Simulation summary

compound & space group & system & method & remark & result & observed \\
\hline
tetragonal O6PbRuSr2 & No. 87 & - & r2SCAN meta-GGA & - & net magnetic moment μ 0.25 μ_B/atom & - \\
spinel CoCr2O4 & No. 227 & under biaxial strain of -2.4% in the (001) plane, other dimensions fixed & DFT (PBEsol) & doubtful & energy difference ΔE with respect to the unstrained lattice 17.21 meV/atom & - \\
InAlS3 & Cm & - & revPBE+D3(BJ) & - & m_h* (harmonic average over directions) 0.674 mₑ & - \\
CrB-type GaNd & - & ε_biax = +2% in the (010) plane & PET-OMat-S (machine-learned potential) & - & average volume per atom 27.0 A^3/atom & unstrained GaNd (Cmcm): volume = 26.04 Å³/atom (diffraction) \\